DFT results

CuAu₂AgIn (No. 156) by r2SCAN meta-GGA => calculated density 12.07 g/cm³, average distance from each atom to its closest neighbor 2.657 angstrom, unit-cell edge length a 4.431 angstrom, lattice constant c 5.504 angstrom, Cu-site bond length averaged over the 11 nearest neighbours 2.795 angstrom
CsMgBeCl₅ (No. 1) by DFT (PBEsol) => mean electronic dielectric constant ε∞ 2.586, isotropically averaged refractive index n(λ → ∞) 1.608
Hg2SnSiSb4 (I-4) by SevenNet-0 (machine-learned potential) (remark: without LO-TO splitting) => highest Γ-point phonon frequency 274 cm⁻¹
MgTlInZnF₆ (No. 216) by vdW-DF2 => heat of formation -2.8 eV atom⁻¹
Al₄InNPAs₃ (No. 8) by r2SCAN meta-GGA => softest optical mode frequency at q = 0 (negative if unstable) 79.95 cm⁻¹
Fe₂CoGe (No. 123), (100) biaxial strain, ε = -1% by HSE06 hybrid DFT => magnetic moment 2.0 μ_B/atom [experiment: unstrained Fe2CoGe (F-43m): saturation moment per atom 1.25 μB (polycrystal, 5 K, SQUID magnetometry at 5 T)]
Nb3In (Pm-3n) by MS0 => calculated VBM–CBM gap 0.0 eV [experiment: band gap 0 eV (a metal, no gap)]
CrC₂ (No. 191) by SCAN (remark: not the ground state) => V/N 8 Å³ per atom
YCoC₂ (No. 38) by MACE-MPA-0 (machine-learned potential) => heat of formation -0.4 eV atom⁻¹
BAl₄As₄Sb (No. 119), +3% [100]/[001] shear strain by PET-OMAD-S+D3(BJ) (machine-learned potential) => softest optical mode frequency at q = 0 (negative if unstable) 49.70 cm⁻¹
Ag₂ZnTiTe₄ (No. 82) by DFT (PBEsol) => CBM effective mass 0.59 m0
WNi₃In₂ (No. 123) by DFT (PBEsol) (remark: without LO-TO splitting) => highest Γ-point phonon frequency 220 cm⁻¹
Pb₅SnTe₆ (No. 164) by PET-MAD-S 1.6 (machine-learned potential) => V/N 35 Å³ per atom
ordered Ba₀.₅Sr₀.₅I₂ (No. 166) by HSE12 => highest Γ-point phonon frequency of the simulation cell 93.57 cm⁻¹
KAgCl₂ (No. 12) by DFT (PBEsol) => V/N 37 Å³ per atom
ZnWN₂ (No. 194), (101̄0) biaxial strain, ε = -2.25% by DFT (PBEsol) => energy relative to the unstrained structure 19.89 meV/atom, mean in-plane stress σ∥ (positive = tensile) -14.04 GPa
HfZr3O (Pm-3m) by rSCAN => V/N 19 Å³ per atom
POF (No. 1) by rVV10 => calculated density 2.309 g/cm³, average distance from each atom to its closest neighbor 1.635 angstrom, mean interatomic distance between phosphorus and its 3 nearest neighbouring atoms 1.656 angstrom
Al₂CO (No. 122) by r2SCAN meta-GGA => V/N 11 Å³ per atom
zinc-blende AlP (No. 216), (111) biaxial strain, ε = -1.5% by WC => V/N 20 Å³ per atom
Co₅IrNi₃ (No. 157) by r2SCAN meta-GGA => heat of formation 0.0 eV atom⁻¹
V2WO8 (Cm) by r2SCAN meta-GGA => directionally averaged hole effective mass (harmonic mean) 2.141 m0
Rb₂TeI₆ (No. 225) by AM05 => V/N 45 Å³ per atom
Lu₃Ag₂Al (No. 164), at the lattice parameters of Y₃Ag₂Al by r2SCAN meta-GGA => density of states N(E) averaged over approximately EF ± 0.2 eV 0.627 states/eV per atom, ħω_p (directional average) 4.293 eV, unscreened plasma energy in the basal plane 4.467 eV, free-carrier plasma energy in the c direction 3.924 eV, (ρλ)_avg over directions 13.93 10⁻¹⁶ Ω m², (ρλ)_ab 12.89 10⁻¹⁶ Ω m²
Sr₂LaAgF₈ (No. 139), at the lattice parameters of Ca₂LaAgF₈ by DFT (PBEsol) => εs 7
montroydite (HgO) (No. 62) by DFT-LDA (remark: doubtful: it relaxed to a cell whose proportions differ from the given one's by over 8%) => V/N 14 Å³ per atom [experiment: volume 16.07 Å³/atom (diffraction)]
Zr₃Pb (No. 194) by DFT (PBEsol) => heat of formation -0.2 eV atom⁻¹
YHf2B6 (P6/mmm) by mBEEF => V/N 10 Å³ per atom
Ti₂CuGe (No. 123), at the lattice parameters of Ti₂CuSn by HSE06 hybrid DFT => density of states N(E) averaged over approximately EF ± 0.2 eV 0.764 states/eV per atom, mean Fermi velocity ⟨vF⟩ 3.329 10⁵ m/s
Mg3Sc2 (R-3m) by DFT (PBEsol) => V/N 23 Å³ per atom
Rb₂TeO₂F₄ (No. 87), -2.4% uniaxial strain parallel to [001] by DFT-LDA => V/N 16 Å³ per atom
La₃Y₃Bi₃Te₂Se (No. 8) by r2SCAN meta-GGA => calculated VBM–CBM gap 0.0 eV